DFT results

At the r²SCAN+rVV10 level, KTmCdBr6 (P-31c) shows an average volume per atom of 33.8 Å³/atom.
At the r2SCAN meta-GGA level, rhombohedral La3DyO6 (R-3) shows an average volume per atom of 17.5 Å³/atom.
According to r²SCAN+rVV10, Cs2ReIBr5 (I4mm) has an average volume per atom of 35.0 Å³/atom.
According to r2SCAN meta-GGA, orthorhombic Pd2HfGe (Cmcm) has an average volume per atom of 16.5 Å³/atom.
According to r²SCAN+rVV10, RbKSn2Sb2 (P3m1) has an average volume per atom of 37.0 Å³/atom.
According to r²SCAN+U, trigonal RbMo(SO4)2 (P-3) has an average volume per atom of 14.8 Å³/atom.
According to r²SCAN+rVV10, monoclinic Se2Cl2 (P21/c) has an average volume per atom of 28.7 Å³/atom. As measured, it has a volume of 29.72 Å³/atom (diffraction).
At the r2SCAN meta-GGA level, tetragonal Li2BaZrS4 (I-42m) shows an average volume per atom of 24.2 Å³/atom.
According to r2SCAN meta-GGA, tetragonal V5GaSi2 (I4/mcm) has an average volume per atom of 13.3 Å³/atom.
At the r2SCAN meta-GGA level, orthorhombic La6CuAu5 (Immm) shows an average volume per atom of 26.5 Å³/atom.
According to r²SCAN+rVV10, orthorhombic YbUPo4 (Imm2) has an average volume per atom of 33.3 Å³/atom.
At the r2SCAN meta-GGA level, tetragonal PdSi3P4 (I-42m) shows an average volume per atom of 18.3 Å³/atom.
According to r2SCAN meta-GGA, hexagonal Ti4C2AsP (P-6m2) has an average volume per atom of 12.9 Å³/atom.
At the r²SCAN+rVV10 level, orthorhombic La3CBi (Cmmm) shows an average volume per atom of 28.3 Å³/atom.
According to r²SCAN+rVV10, triclinic C10H8CdClN3O2 (P-1) has an average volume per atom of 10.9 Å³/atom.
According to r2SCAN meta-GGA, rhombohedral Ni4As3SeS4 (R3) has an average volume per atom of 15.6 Å³/atom.
According to r2SCAN meta-GGA, orthorhombic Mg3ZrRh2 (Amm2) has an average volume per atom of 18.0 Å³/atom.
According to r2SCAN meta-GGA, BaMg2Ga (Cmcm) has an average volume per atom of 29.4 Å³/atom.
According to r2SCAN meta-GGA, tetragonal Y2Au2Zn (P4/mbm) has an average volume per atom of 22.6 Å³/atom.
According to r2SCAN meta-GGA, BaPdP2O7 (Pnma) has an average volume per atom of 14.6 Å³/atom.
According to r2SCAN meta-GGA, orthorhombic La4CO3 (Cmmm) has an average volume per atom of 18.1 Å³/atom.
At the r²SCAN+rVV10 level, tetragonal Cs2CeSe2I2 (I4/mmm) shows an average volume per atom of 42.1 Å³/atom.
At the r²SCAN+rVV10 level, Cs2RbLaBr6 (P21/c) shows an average volume per atom of 42.3 Å³/atom.
According to r²SCAN+rVV10, monoclinic CsMgGaBr4 (P21/m) has an average volume per atom of 33.6 Å³/atom.